Simulation summary

CdZn4S5 in I-4m2
functional: DFT (LDA)
lowest optical phonon at the zone centre (negative if imaginary): 52.25 cm⁻¹

Cr2SbTe in P-6m2, -2.4% biaxial strain in the (0001) plane
functional: AM05
density of states within about 0.2 eV of the Fermi level: 0.655 states/eV per atom
mean Fermi velocity: 3.799 10⁵ m/s
spin polarisation near the Fermi level: 23.00 %
largest spin moment on one atom: 2.812 μB
energy relative to the unstrained cell: 11.50 meV/atom
mean in-plane stress, positive in tension: -3.880 GPa

AgAlH4 in I41/a, on the lattice of NaAlH4
functional: PBEsol+D3(BJ)
lowest optical phonon at the zone centre (negative if imaginary): -76.28 cm⁻¹

Sr2CaMoO6 in Fm-3m, at 1.5 GPa
functional: DFT (PBE)
remark: doubtful
hole mass (harmonic mean over directions): 1.596 m_e

Mg2ZnO3 in Immm
functional: DFT (PBEsol)
calculated smallest direct gap: 3.227 eV

Zn3S2Se in Cm, Cm order
functional: DFT (LDA)
volume: 19.6 Å³ per atom

Sc2Nb2AuAg in P1, Cm order
functional: DFT (r2SCAN)
density of states within about 0.4 eV of the Fermi level: 0.721 states/eV per atom

cubic CsMnF3 in Pm-3m
functional: DFT (PBE)
remark: not the ground state
formation energy: -2.55 eV per atom

ThCr2Si2-type BaRu2As2
functional: DFT (r2SCAN)
volume: 21.5 Å³ per atom

Al2ZrO5 in Cmcm, +2.25% shear strain between [100] and [001]
functional: mBJ
calculated band gap: 5.81 eV

W2Mo2S7Se in Cm
functional: PET-OMat-S+D3(BJ) (machine-learned potential)
bulk modulus: 58 GPa

ScTe in Fm-3m
functional: DFT (PBEsol)
density: 5.889 g/cm³
mean distance to the nearest neighbour: 2.898 Å
lattice constant a: 5.795 Å
shortest distance from Sc to another atom: 2.898 Å
measured: ScTe (hexagonal, P63/mmc): density = 5.65 g/cm³ (298 K)

NaLiAg2Te2 in P-3m1
functional: DFT (PBE)
formation energy: -0.53 eV per atom

GeBi3SbTe7 in P3m1, -1.5% biaxial strain in the (0001) plane
functional: DFT (LDA)
hole mass (harmonic mean over directions): 0.067 m_e

SnHfO4 in I41/a, on the lattice of SnGeO4
functional: DFT (PBEsol)
remark: without LO-TO splitting
highest zone-center phonon frequency: 808 cm⁻¹

GaB3N2As2 in Imm2
functional: r²SCAN+D3(BJ)
remark: doubtful
hole mass (harmonic mean over directions): 0.360 m_e

CoNi7SiGe7 in Cm, +2.25% biaxial strain in the (100) plane
functional: PET-OMat-S (machine-learned potential)
volume: 13.6 Å³ per atom

gahnite (zinc aluminate)
functional: SevenNet-0 (machine-learned potential)
volume: 9.8 Å³ per atom
measured: volume = 9.44 Å³/atom (diffraction)

LiCu3Al4O8 in C2, -0.5% biaxial strain in the (010) plane
functional: SevenNet-l3i5 (machine-learned potential)
energy relative to the unstrained cell: 0.358 meV/atom
mean in-plane stress, positive in tension: -0.990 GPa

NiW in P4/mmm, on the lattice of NiFe
functional: DFT (PBEsol)
elastic constant C13: 512.1 GPa
elastic constant C33: 715.1 GPa
elastic constant C44: 298.7 GPa
largest spin moment on one atom: 0.000 μB

strontium boride (SrB6) in Pm-3m, -2.4% uniaxial strain along [110]
functional: vdW-DF-C09
energy relative to the unstrained cell: 3.877 meV/atom
uniaxial stress, positive in tension: -4.902 GPa

SnGa4Se7 in Pc, -1% uniaxial strain along [001]
functional: DFT (PBEsol)
energy relative to the unstrained cell: 0.447 meV/atom
uniaxial stress, positive in tension: -0.472 GPa

GeSiN2O in Cm, +1.5% uniaxial strain along [100]
functional: PET-MAD-S 1.6 (machine-learned potential)
volume: 12.9 Å³ per atom

HfTiO4 in P21/m
functional: DFT (r2SCAN)
remark: without LO-TO splitting
highest zone-center phonon frequency: 995 cm⁻¹